Calculated properties

According to HSE06+D3, PbCl2-type barium bromide has a lattice constant a of 8.167 Å, a lattice constant b of 4.890 Å and a lattice constant c of 9.833 Å. Experimentally, BaBr2 (Pnma) has a = 8.276, b = 4.956, c = 9.919 Å (quoted from Brackett et al., on the paper's own axes).

According to revPBE, Cu2NiSn [Fm-3m] has a formation energy of 0.06 eV/atom. In the lab, Cu2NiSn (alloy, Fm-3m) shows a formation enthalpy of -56.39 kJ/mol (298 K, tin solution drop calorimetry).

At the r2SCAN+D3 level, rhombohedral Fe3 Y1 [R-3m] shows a volume of 15.5 Å³/atom.

According to RPBE, marcasite-type iron diselenide has a bulk modulus of 109 GPa. In experiments on it, the bulk modulus is 121.6 GPa (marcasite-type orthorhombic, single crystal, 300 K, single-crystal X-ray microdiffraction in diamond anvil cell).